Measurements on GaTe0.5Se0.5 (alloy, monoclinic, C2/m) find a band gap of 1.8 eV (nanostructure, photoluminescence). We ran PBE+D3(BJ) on Ga2TeSe [P-3m1] (-1% (0001) biaxial strain) and found that its calculated Eg^dir is 0.589 eV.
When Bi2Se3O10 [C2/c] is calculated with GGA-PBE, the calculated Eg^dir is 3.326 eV.
In the lab, unstrained AlP (zincblende, F-43m) shows a smallest direct gap of 3.62 eV (298 K). We ran GW (G0W0 from PBE) on wurtzite AlP [P63mc] (+2% uniaxial strain along [11-20]) and found that its calculated Eg^dir is 3.121 eV.
We ran PBE0@PBE on Na2TaNbO6 [R3] (under +2.25% shear between [1-100] and [0001]) and found that its calculated Eg^dir is 7.040 eV.